Computed values

vdW-DF3-opt2 predicts that Bi₄Pb₂ZnHg in I4̄ has a mean density of states in a window of roughly ±0.2 eV centred on EF of 0.254 states/eV per atom. AM05 gives zirconium carbosulfide MAX phase a mean density of states in a window of roughly ±0.2 eV centred on EF of 0.216 states/eV per atom. PBEsol gives SnCu₂Au₂Sb in I4mm ((001) biaxial strain, ε = +1%) a mean density of states in a window of roughly ±0.2 eV centred on EF of 0.299 states/eV per atom and a mean biaxial stress (tension positive) of 0.809 GPa. Experiment gives SnCo2Sc (Fm-3m) at ambient pressure an ordered moment of 0.55 μB (for Co, magnetization at 5 K). HISS gives full-Heusler SnCo₂Sc (external pressure of 10 GPa) a mean density of states in a window of roughly ±0.2 eV centred on EF of 0.394 states/eV per atom, a spin polarization ratio near the Fermi energy of -51.82 % and a maximum site-projected spin moment of 1.781 μB. r²SCAN+rVV10 predicts that Ni2AgAl3 in Cmmm has a mean density of states in a window of roughly ±0.2 eV centred on EF of 0.292 states/eV per atom. SCAN+rVV10 gives WZrC in P6̄2m a mean density of states in a window of roughly ±0.2 eV centred on EF of 0.697 states/eV per atom. LDA predicts that AlFe₈ in I4/mmm has a mean density of states in a window of roughly ±0.2 eV centred on EF of 1.214 states/eV per atom, a spin polarization ratio near the Fermi energy of 6.80 % and a maximum site-projected spin moment of 2.127 μB. optB88-vdW predicts that PtMgP in P6̄m2 has a mean density of states in a window of roughly ±0.2 eV centred on EF of 0.337 states/eV per atom and a ⟨vF⟩ of 8.212 10⁵ m/s. MS-B86bl predicts that WVSiGe3 in Amm2 has a mean density of states in a window of roughly ±0.2 eV centred on EF of 0.355 states/eV per atom. PBEsol+SOC gives NiIrV in P6₃/mmc a mean density of states in a window of roughly ±0.2 eV centred on EF of 0.949 states/eV per atom. WC predicts that KCsO₂Cl in Cm has a mean density of states in a window of roughly ±0.2 eV centred on EF of 1.801 states/eV per atom. LDA predicts that Hf₃Se₄Te₂ in C2/m ((100) biaxial strain, ε = -4.5%) has a mean density of states in a window of roughly ±0.2 eV centred on EF of 0.196 states/eV per atom.